Cs3Mo2Cl9 (P63/mmc): theory against experiment

Volume: calculated: r2SCAN+U+rVV10 29.2 Å³/atom | experiment: 29.37 Å³/atom (diffraction); 29.07 Å³/atom (diffraction)